First-principles data

## Pb2Sn2SeS2Te in Cm
DFT-HSE06 results
mean distance from S to its 6 nearest neighbours: 3.002 Å
mean distance from Se to its 6 nearest neighbours: 3.090 Å

## rhombohedral CoMoF6 (cobalt molybdenum fluoride) in #148
DFT-PBEsol results
remark: not the ground state
net magnetic moment: 0.56 μB per atom

## tetragonal GaIn4P4As in #119
DFT (LDA) results
hole mass (harmonic mean over directions): 0.083 m_e

## InAl3AsSb3 in Amm2
DFT-PBEsol results
lowest optical phonon at the zone centre (negative if imaginary): 41.45 cm⁻¹

## monoclinic indium sulfide in #12
DFT-PBEsol results
volume: 22.8 Å³ per atom
measured: In2S3 (R-3c): volume 21.83 Å³/atom (diffraction)

## tetragonal Ga2InP2As in #119, pressurized to 1 GPa
PET-MAD-S 1.6 (machine-learned potential) results
volume: 22.6 Å³ per atom

## cubic intermetallic ScAgCuIn in #216, -2% (001) biaxial strain
HISS results
volume: 17.7 Å³ per atom

## Cd4SSe3 in Pm, +0.8% biaxial strain in the (001) plane
GW (G₀W₀@HSE06) results
computed band gap: 1.70 eV

## monoclinic In2AlGaAs2PSb in #6
M06-SX results
computed band gap: 0.50 eV

## rhombohedral In2Te (indium telluride) in #166
DFT-PBEsol results
lowest optical phonon at the zone centre (negative if imaginary): 46.84 cm⁻¹

## rhombohedral Ga2TeSe in #160
optB88-vdW results
computed smallest direct gap: 0.282 eV
measured: GaTe0.5Se0.5 (alloy, monoclinic, C2/m): band gap 1.8 eV (nanostructure, photoluminescence)

## Cu3In in Pm-3m
r²SCAN+rVV10 results
formation energy: 0.02 eV per atom

## Ga3AlAs3Sb in R3m
revTPSS results
remark: doubtful: it includes the strain energy of another functional's geometry
formation energy: -0.25 eV per atom

## Sr3NF3 in Pm-3m
DFT-r2SCAN results
computed band gap: 1.50 eV

## Cs2MgI3Br in Immm
DFT-r2SCAN results
volume: 43.7 Å³ per atom

## rhombohedral CsCu2BiCl6 (cesium copper bismuth chloride) in #148
DFT-r2SCAN results
lattice constant a: 6.874 Å
lattice constant c: 24.38 Å
density: 3.404 g/cm³
mean distance to the nearest neighbour: 2.398 Å
shortest distance from Cu to its first shell of neighbours: 2.221 Å
longest distance from Cu to its first shell of neighbours: 2.221 Å